Calculated properties

formula  space group  system  method  calculated VBM–CBM gap [eV]  experimental value
Pd₅BiSe₂  I4/mmm  2D form, 1L nanosheet  rVV10  0.00  -
Ni₇In₃  C2/m  (1 0 0) surface plane, thickness t = 6.5 Å  PBEsol  0.00  -
PdZrAs₂  P4/nmm  (1 0 0) surface plane, thickness t = 7.7 Å  MGGAC  0.00  -
BaMgAu  P4/nmm  (1 0 1) surface plane, thickness t = 11.9 Å  r2SCAN+SOC  0.00  -
CsClF₂  C2/m  (1 0 0) surface plane, thickness t = 12.5 Å  HISS+SOC  6.65  -
In₃GaAl₂As₂P₄  Cm  -  GW (G₀W₀@r2SCAN)  2.04  -
KTlLiRhF₆  F4̄3m  -  DD-PBE0  5.42  -
AgCu5  P4/mmm  (110) surface, 3.7 Å film  HSE06  0.00  -
CdSiP₂ chalcopyrite  -  -  GLLB-SC  2.38  band gap 2.2 eV
Pd₂AuBi  -  thin (110)-oriented layer, around 9 angstroms thick, outermost gold swapped out for silver  HSE12s  0.00  -
K2Ag2GeSe4  Fddd  -  HSE06  2.09  K2Ag2GeSe4 (orthorhombic): band gap 2.0 eV
Ga2Al2NP3  R3m  (11-20) surface, 7.3 Å film  LDA  1.58  -
Bi2CuO4  I4/mmm  (100) surface, 5.9 Å film  HSE06  0.00  bulk Bi2CuO4 (P4/ncc): band gap 1.48 eV
HfZr₂S₆  R3̄  2D form, 2L  vdW-DF3-opt2  1.10  -
FeCoPt  I4mm  (1 1 0) surface plane, thickness t = 7.6 Å  PBEsol  0.00  -
CaPdGa₂Si  C2  -  HSE06  0.00  -
CaNiAgGe  P4/nmm  (1 0 0) surface plane, thickness t = 5.9 Å  r2SCAN  0.00  -
L-Mg₂NF  -  (0 0 1) surface plane, thickness t = 5.0 Å  HSE06  2.46  -
TaOsSb  F4̄3m  (1 1 0) surface plane, thickness t = 10.9 Å  HSEsol  0.21  -
LaYO₂  R3̄m  (101̄0) surface plane, thickness t = 11.0 Å  HSE12s  0.00  -
FeIr₈  I4/mmm  -  PBEsol+DMFT  0.00  -
Pt₃AgCu₈  C2/m  -  HSE06  0.00  -
CaNbIr₂Al  I4̄m2  -  SG4  0.00  -
Lu3ScH4O4Se4  Cm  -  HSE06  2.88  -